Calculated properties

InAl3N4 (Cm), +1.5% uniaxial strain along [010]
functional: HSE06@PBE
computed smallest direct gap: 3.538 eV

Ca2LaTaO6 (Pmm2, No. 25), at 2 gigapascals
functional: r2SCAN
remark: doubtful
hole mass (harmonic mean over directions): 3.129 m_e

alpha-nickel(II) sulfide (P63/mmc, No. 194), relaxed from P-3m1
functional: r2SCAN
density of states within about 0.2 eV of the Fermi level: 0.640 states/eV per atom
mean Fermi velocity: 3.402 10⁵ m/s

Mo4S3Se3Te2 (P3m1, No. 156)
functional: PBE+D3(BJ)
remark: doubtful: the gap is so narrow that the bands may be inverted
hole mass (harmonic mean over directions): 0.965 m_e

HfNbV2S8 (P2/m, No. 10)
functional: LDA
formation energy: -1.11 eV/atom

δ-tungsten mononitride (P-6m2, No. 187), +1% equibiaxial strain in (0001)
functional: PBEsol
mean Fermi velocity: 7.216 10⁵ m/s
energy relative to the unstrained cell: 4.020 meV/atom
mean in-plane stress, positive in tension: 6.556 GPa

CuCo2Te4 (Fd-3m, No. 227)
functional: MACE-MPA-0 (machine-learned potential)
formation energy: -0.21 eV/atom

dhcp silver, -0.75% axial strain in the [1-100] direction
functional: SCC-DFTB (tight binding)
volume: 19.3 Å³/atom
experiment: unstrained Ag (P63/mmc): volume = 18.04 Å³/atom (diffraction)

zinc-blende BP (F-43m)
functional: PBEsol
volume: 11.6 Å³/atom
experiment: volume = 11.68 Å³/atom (diffraction)

InGa2AlSb4 (Pmm2, No. 25)
functional: PBEsol
bulk modulus: 50 GPa

NbS2 (P-3m1)
functional: GFN1-xTB (tight binding)
volume: 15.3 Å³/atom

CeRhCd2In3 (P-4m2, No. 115)
functional: PBEsol
remark: doubtful
density of states within about 0.2 eV of the Fermi level: 1.262 states/eV per atom
spin polarisation near the Fermi level: 54.75 %

InGaSe2 (P-6m2, No. 187), lattice fixed to that of InGaS2
functional: LDA
computed band gap: 0.68 eV

silica (SiO2) (P6222, No. 180)
functional: PBEsol
volume: 13.8 Å³/atom
experiment: volume = 13.23 Å³/atom (diffraction)

CdZnTe2 (P3m1, No. 156)
functional: PBE
mean electron effective mass: 0.07 m_e

HfTiN2 (Pmmn), at 4.5 GPa
functional: PBE
volume: 10.5 Å³/atom

InGaN2 (P3m1, No. 156)
functional: LDA
lattice constant a: 3.324 Å
lattice constant c: 5.460 Å
density: 6.755 g/cm³
mean distance to the nearest neighbour: 1.977 Å

PtGeO2 (P4mm, No. 99)
functional: PBE
computed band gap: 0.61 eV

GeSi3C4 (Cm, No. 8), under +4.5% shear between [001] and [010]
functional: PBE
computed smallest direct gap: 2.636 eV

Heusler TiFe2Sn (Fm-3m)
functional: PET-OMAD-S (machine-learned potential)
lowest optical phonon at the zone centre (negative if imaginary): 231.4 cm⁻¹

Y3In2Al2GaN8 (Cm), -1.2% uniaxial strain along [100]
functional: PBEsol
longest distance from Al to its first shell of neighbours: 2.219 Å
mean transverse strain: 0.207 %

Cd6S5Se (P3m1, No. 156), +1.6% biaxial strain parallel to (10-10), zero out-of-plane strain
functional: HSE06@PBE
computed smallest direct gap: 1.561 eV

cubic sodium molybdate, uniaxial ε_[001] = +1%, ε⊥ = 0
functional: PBEsol
lowest optical phonon at the zone centre (negative if imaginary): 108.6 cm⁻¹
mean electronic relative permittivity: 2.927
long-wavelength refractive index (mean over directions): 1.711
birefringence (extraordinary less ordinary index): 0.004
experiment: unstrained Na2MoO4 (Fd-3m): refractive index = 1.714

Sc2GaIn3N6 (Cm, No. 8)
functional: PBEsol
computed band gap: 1.35 eV